Computed values

DFT-LDA gives BaLa2Ru in R3m (remark: doubtful) an average band velocity magnitude at E_F of 2.578 10⁵ m/s.

HSE predicts that Pb3GeO in Imma (remark: without LO-TO splitting) has a highest-frequency Γ mode without LO–TO splitting of 293 cm-1.

GGA-PBEsol predicts that iridarsenite (IrAs2) in P21/c has a Θ_D (elastic) of 396.0 K.

Experiment gives LiCN (Pnma) a volume of 17.69 Å³/atom (diffraction). GGA-PBEsol predicts that LiCN in Pnma has a mean atomic volume of 17.6 Å^3/atom.

DFT-LDA predicts that InGa3Al4N8 in P3m1 has a computed min. direct gap of 1.510 eV.

WC gives Al5N2As3 in R3m (at 3 GPa) a computed band-gap energy of 0.00 eV.

PET-OMat-S (machine-learned potential) predicts that FeRuCuAl3 in I4/mmm has a G_H of 85.68 GPa, a Young's modulus (Voigt–Reuss–Hill average) of 217.5 GPa, a highest zone-center phonon frequency of the computed cell of 374.9 cm-1, a ΔH_mix relative to Fe2CuAl3 (P4/mmm) and Ru2CuAl3 (P4/mmm) of 16.55 meV atom⁻¹, a VRH Poisson's ratio of 0.269 and a longitudinal wave speed c_L in a polycrystal of 6.482 km s⁻¹.

When ScN (Fm-3m) is measured, the highest zone-centre phonon is 340.7 cm⁻¹ (film, spectroscopic ellipsometry). PET-OMAD-S (machine-learned potential) predicts that ScN in P-6m2 (remark: without LO-TO splitting) has a highest-frequency Γ mode without LO–TO splitting of 308 cm-1.

MN12-SX predicts that Na2HOCl in P21/m has a computed band-gap energy of 5.36 eV.

GGA-PBEsol gives Ti3MoC2N2 in P4mm a DOS within ~0.2 eV of E_F of 0.416 states/eV per atom, a G_H of 200.3 GPa, a Young's modulus (Voigt–Reuss–Hill average) of 493.2 GPa, an elastic tensor component C11 of 562.4 GPa, an elastic tensor component C12 of 227.8 GPa and an elastic tensor component C13 of 132.6 GPa.

rev-vdW-DF2 gives SnPb2ZnSeTe3 in Pm (remark: doubtful) a m_e* of 0.20 m₀.

As measured, SiO2 (quartz, P3121) at ambient pressure has a refractive index of 1.544 (at 589 nm, birefringent). As measured, SiO2 (α-quartz, P3121) at ambient pressure has an exciton binding energy of 0.6 eV (single crystal, approximate, absorption edge minus first exciton peak). HSE06+BSE predicts that silicon(IV) oxide in P21 (at 4 GPa) has a binding energy of the lowest zero-momentum exciton of 1.132 eV and a refractive index n at 589 nm with electron-hole interaction of 1.602.

GGA-PBEsol gives Al2BPAs2 in P3m1 a m_e* of 0.16 m₀.

As measured, TaIr (Pmma) has a volume of 15.47 Å³/atom (diffraction). PBEsol+SOC predicts that L10 TaIr has a mean atomic volume of 15.6 Å^3/atom.

r2SCAN+D3(BJ)-ATM gives CsRb2MgBr5 in Immm an ε(0) of 6.2.

In the lab, VMo2S4 (C2/m) shows a volume of 16.03 Å³/atom (diffraction). MACE-MPA-0 (machine-learned potential) predicts that VMo2S4 in C2/m (remark: not the ground state) has a mean atomic volume of 16.0 Å^3/atom.